Calculated properties

We ran r2SCAN on WCuLi3O5 [P-1] and found that its heat of formation is -1.99 eV/atom.

We ran r2SCAN on CoMnAs [P63/mmc] and found that its atomic volume is 13.3 Å³ per atom.

When ZnThAsN [P4/nmm] is calculated with r2SCAN+D4, the heat of formation is -1.35 eV/atom.

When K3SbS4 [I-43m] is calculated with PBE, the heat of formation is -0.89 eV/atom.

We ran r2SCAN+rVV10 on Tl3SbTeSe2 [Cm] and found that its D_calc is 7.52 g/cm^3, its energy relative to competing phases is 30 meV per atom and its cohesion energy is 2.89 eV/atom.

We ran r2SCANh on ZnSr3Sb2O9 [P-3m1] and found that its computed bandgap is 2.52 eV.

When CdTi3H [Pm-3m] is calculated with r2SCAN, the heat of formation is -0.18 eV/atom.

When CuBaSb [P63/mmc] is calculated with HSE06 with spin-orbit coupling, the computed bandgap is 0.07 eV.

When Pt2YSi2 [P4/nmm] is calculated with PBE, the D_calc is 10.20 g/cm^3, the energy relative to competing phases is -56 meV per atom, the cohesion energy is 5.97 eV/atom and the DOS at the Fermi level is 0.49 per eV per atom.

We ran HSE06 on SnLu2BaO6 [R3] and found that its total magnetic moment per atom is 0.00 μB per atom.

When U2CuAsN2 [P63/mmc] is calculated with r2SCAN (remark: the magnetic order is undecided), the total magnetic moment per atom is 0.69 μB per atom.

We ran PBE on TaFeSi [Pnma] and found that its computed bandgap is 0.00 eV.

When MnRbO2 [I-42d] is calculated with HSE06, the computed bandgap is 0.91 eV.

When CsBaNbO4 [Cmcm] is calculated with PBE, the total magnetic moment per atom is 0.00 μB per atom.

We ran r2SCAN on FeBaKH7 [P-4] (nonmagnetic calculation) and found that its atomic volume is 12.8 Å³ per atom.

When LiPN2 [I-42d] is calculated with PBE, the computed smallest valence-to-conduction band separation at the same k-point is 4.65 eV.

We ran HSE06 on BaGeO3 [Cmcm] and found that its total magnetic moment per atom is 0.00 μB per atom.

When CdHgAsBr [Pmma] is calculated with HSE06, the computed bandgap is 1.97 eV.

We ran PBE on YPdGa [Pnma] and found that its total magnetic moment per atom is 0.00 μB per atom.

When VCu2O4 [I41/amd] is calculated with r2SCAN, the heat of formation is -1.59 eV/atom.

We ran r2SCAN on the VHfSi(001) surface [I4/mmm] and found that its surface energy is 2.14 J/m2.

We ran PBE on CuNaCl2 [R-3m] and found that its elastic shear modulus is 3.4 GPa and its Young's modulus of elasticity is 9 GPa.

We ran PBE on Sr3BO3As [P63/mmc] and found that its atomic volume is 20.0 Å³ per atom.

We ran r2SCAN+U on VMnCuO4 [Cmcm] and found that its largest atomic magnetic moment is 4.22 μB, its magnetic polarization J is 0.00 T and its energy of the lowest non-ferromagnetic order relative to the ferromagnetic state is -7 meV per magnetic atom.

When MnK3O4 [I-42m] is calculated with r2SCAN+U, the heat of formation is -1.75 eV/atom.

When Hf2SrRaO6 [Cmmm] is calculated with r2SCAN, the atomic volume is 14.4 Å³ per atom.

We ran HSE06 on O3-CrNaO2 [R-3m] and found that its largest atomic magnetic moment is 2.46 μB, its magnetic polarization J is 0.00 T and its energy of the lowest non-ferromagnetic order relative to the ferromagnetic state is -26 meV per magnetic atom.

We ran PBE on KLi2S2 [I4/mmm] and found that its D_calc is 1.96 g/cm^3, its energy relative to competing phases is 157 meV per atom and its cohesion energy is 3.08 eV/atom.

When TlUO3 [Fd-3m] is calculated with r2SCAN, the atomic volume is 18.4 Å³ per atom.

We ran r2SCAN+rVV10 on OsKCl6 [F-43m] and found that its D_calc is 3.26 g/cm^3 and its cohesion energy is 3.30 eV/atom.

Experimentally, LaAs (Fm-3m) has a volume of 28.72 Å³/atom (diffraction). When rocksalt LaAs is calculated with r2SCAN, the atomic volume is 29.8 Å³ per atom.

We ran r2SCAN+rVV10 on Fe2MnVSb2 [P-4m2] and found that its heat of formation is -0.04 eV/atom.